{"compound": "monoclinic Cd3In2GeO8", "space_group": "#8", "system": "ε_biax = -1% in the (001) plane", "method": "GGA-PBEsol", "average volume per atom [A^3/atom]": 13.4}
{"compound": "rhombohedral ZnSiO3", "space_group": "#155", "method": "SevenNet-l3i5 (machine-learned potential)", "average volume per atom [A^3/atom]": 9.2, "experimental value": "ZnSiO3 (C2/c): volume = 11.05 Å³/atom (diffraction)"}
{"compound": "orthorhombic Hf2WVO8", "space_group": "#65", "method": "WC", "magnetization M [μ_B/atom]": 0.25}
{"compound": "Li3TaSe2Te2", "space_group": "Cmm2", "method": "PET-OMat-S (machine-learned potential)", "lowest zone-center optical phonon frequency (negative if imaginary) [cm⁻¹]": 37.55}
{"compound": "tetragonal HfZrTi2O8", "space_group": "#119", "method": "SevenNet-l3i5 (machine-learned potential)", "average volume per atom [A^3/atom]": 12.5}
{"compound": "orthorhombic HfTaW2Si4", "space_group": "#47", "method": "PET-MAD-S 1.6 (machine-learned potential)", "remark": "without LO-TO splitting", "highest optical phonon frequency at Γ [cm⁻¹]": 408}
{"compound": "Ga2GeSiO7", "space_group": "Cm", "method": "MACE-MPA-0 (machine-learned potential)", "average volume per atom [A^3/atom]": 11.4}
{"compound": "tetragonal Mn2CuAuIn8", "space_group": "#89", "system": "under uniaxial strain of +1% in the [110] direction", "method": "GGA-PBE", "average transverse strain [%]": -0.282}